Calculations on FeGe2 (I4/mcm) with PBE yield a volume of 14.4 Å³ per atom.
Calculations on Er2CdS4 (Fd-3m) with B3LYP (remark: 4f levels left out) yield a calculated minimum direct energy gap of 2.47 eV. Experimentally, it has an optical gap of 1.8 eV (spinel, approximate, optical absorption).
Calculations on SnGa4Se7 (Pc) with BLYP yield a calculated minimum direct energy gap of 1.34 eV. When it is measured, the band gap is 2.55 eV.
Calculations on tetragonal silver gallium sulfide with r2SCAN+rVV10 yield a volume of 21.2 Å³ per atom. In experiments on AgGaS2 (I-42d), the volume is 21.30 Å³/atom (diffraction).
With r2SCAN0, we obtain for Ba3MgNb2O9 (barium magnesium niobate) (P-3m1) a lattice parameter along the a axis of 5.752 angstrom and a cell parameter along the c axis of 7.061 angstrom. Measurements on Ba3MgNb2O9 (P-3m1) find a = 5.776, c = 7.089 Å (perovskite, ceramic).
With HSE06+D3, we obtain for YCsTe3O8 (R-3) a calculated bandgap energy of 4.67 eV.
Calculations on Cs2In2Te6O16 (P-1) with HSEsol yield a calculated minimum direct energy gap of 4.43 eV.
Calculations on ZrGeTe4 (Cmc21) with vdW-DF3-opt2 yield a formation energy per atom of -0.52 eV per atom.
With LDA, we obtain for Cr3Ir (Pm-3n) a longitudinal sound velocity of 6.27 km s⁻¹, a shear wave velocity of 3.12 km s⁻¹ and a characteristic Debye temperature Θ of 456 K. In the lab, Cr3Ir (Pm-3n) shows a Debye temperature of 449 K (A15).
With LDA, we obtain for ZrGeO4 (I41/a) a volume of 10.1 Å³ per atom. In experiments on it, the volume is 10.41 Å³/atom (diffraction).
With HSEsol, we obtain for FeCr2O4 (iron chromite) (Fd-3m) a calculated bandgap energy of 2.96 eV. As measured, FeCr2O4 (Fddd) has a band gap of 2.5 eV (single crystal, 10 K, optical conductivity onset from reflectivity).
Calculations on cubic perovskite lithium barium fluoride (using the r²SCAN-relaxed structure) with PBEsol (remark: on the structure from r²SCAN, of the electrons alone, at long wavelengths) yield a refractive index of 1.63 and a linear birefringence of 0.000. When LiBaF3 (Pm-3m) is measured, the refractive index is 1.64 (at 193 nm).
With revPBE, we obtain for 1T-tin diselenide (P-3m1) (remark: it relaxed far from the starting structure) a volume of 40.4 Å³ per atom. As measured, SnSe2 (P-3m1) has a volume of 25.64 Å³/atom (diffraction).
With QSGW, we obtain for InYBa2Se5 (Cmc21) (at the r2SCAN+rVV10 geometry) a calculated minimum direct energy gap of 2.96 eV. In experiments on InYBa2Se5 (Cmc21), the band gap is 2.31 eV (powder, diffuse reflectance).
With LDA, we obtain for pyrope (Al2Mg3Si3O12) (remark: without LO-TO splitting) a maximum zone-center phonon frequency (no LO-TO splitting) of 1063 1/cm.
Calculations on magnesite (MgCO3) (R-3c) with PBE0 yield a calculated minimum direct energy gap of 8.55 eV.
With PBEsol, we obtain for PbFeO4B (Pnma) a m_spin(Fe) of 3.35 μB.
Calculations on 2H-SnS2 (P-3m1) with PBE0 yield a calculated bandgap energy of 3.20 eV. In the lab, it shows a band gap of 2.14 eV (300 K, optical absorption).
Calculations on monoclinic thallium gallium diselenide with vdW-DF-cx (remark: it relaxed far from the starting structure) yield a formation energy per atom of -0.53 eV per atom.
Calculations on WOCl4 (tungsten oxytetrachloride) (I4) with PBE0 (remark: the highest polar mode's) yield a zone-centre transverse optical phonon frequency of 897 1/cm.
With LDA, we obtain for A15 V3Ge (Pm-3n) a shear modulus (isotropic average) of 38.6 GPa, a Young's modulus (isotropic average) of 109 GPa, an isotropic Poisson ratio ν of 0.415, a single-crystal elastic constant C11 of 242 GPa, a single-crystal elastic constant C12 of 202 GPa and a single-crystal elastic constant C13 of 202 GPa. Experimentally, it has a C11 of 291.4 GPa (A15, single crystal, 298 K) and a C12 of 113.3 GPa (A15, single crystal, 77 K).
With PBE, we obtain for β-barium orthotitanate a formation energy per atom of -3.03 eV per atom. As measured, it has a formation enthalpy of -2243 kJ/mol.
Calculations on TmPO4 (I41/amd) with PBEsol (remark: without LO-TO splitting) yield a maximum zone-center phonon frequency (no LO-TO splitting) of 1048 1/cm. Measurements on TmPO4 (I41/amd) find a highest zone-centre phonon of 1061 cm⁻¹ (295 K, micro-Raman).
With rVV10, we obtain for cubic V4GaSe8 a formation energy per atom of -0.69 eV per atom.